First-principles data

* lead zinc tin sulfide (Pb2Zn3SnS6) (No. 156): r2SCAN (remark: doubtful: it relaxed to a cell whose proportions differ from the given one's by over 8%) hole conductivity effective mass (directional harmonic mean) 1.315 m₀
* Sc-V-Cu compound Sc8VCu2 (No. 12): PBEsol average volume per atom 20.2 A^3/atom
* WMoAuAl5 (Pmm2): r2SCAN density ρ 8.410 g/cm^3, mean NN distance 2.645 Å, a 3.728 Å, unit-cell parameter b 3.737 Å, lattice parameter c 8.669 Å, W-site bond length averaged over the 12 nearest neighbours 2.789 Å
* Ti-Mo-Co compound Ti4MoCo3 (No. 123): r2SCAN density of states within about 0.2 eV of the Fermi energy 0.902 states/eV per atom
* La4Ir3Zn (Pmm2): r2SCAN a 4.036 Å, unit-cell parameter b 4.465 Å, lattice parameter c 10.98 Å, density ρ 10.05 g/cm^3, mean NN distance 2.851 Å, shortest La nearest-neighbour distance 2.820 Å
* Fe-Ni compound Fe2Ni7 (No. 189), +1.2% (10-10) biaxial strain: PBEsol net magnetic moment μ 1.06 μB per atom
* L10 NiPt (No. 123): LDA density of states within about 0.4 eV of the Fermi energy 1.742 states/eV per atom, electron spin polarization in an energy window around E_F -13.18 %, maximum spin magnetic moment on a single atom 0.326 μ_B [measured: Ni0.5Pt0.5 (alloy, Fm-3m): ordered moment = 0.28 μB (for Ni, magnetic diffuse neutron scattering)]
* C24H16 (No. 4), under an applied pressure of 8 GPa: rVV10 (remark: without LO-TO splitting) top zone-centre optical mode 3223 cm⁻¹
* Ta2Ca3O3S4 (No. 173): HSE06 ΔH_f -2.21 eV/atom
* Ag-Mg-Ga compound Ag4Mg5Ga (No. 123): PBEsol (remark: doubtful: the k-mesh, or the interpolation on it, may be too coarse) a 3.223 Å, lattice parameter c 17.26 Å
* Nb-Mo-Cu compound Nb2MoCu (No. 123): PBEsol density of states within about 0.2 eV of the Fermi energy 0.809 states/eV per atom, average band velocity magnitude at E_F 3.447 10⁵ m/s, G_Hill 71.45 GPa, isotropic Young's modulus in the Voigt–Reuss–Hill (VRH) scheme 191.7 GPa, elastic stiffness coefficient c11 316.6 GPa, elastic stiffness coefficient c12 165.1 GPa
* Ag3TaSeTe3 (R3m): PET-OMat-S (machine-learned potential) bulk modulus K 43 GPa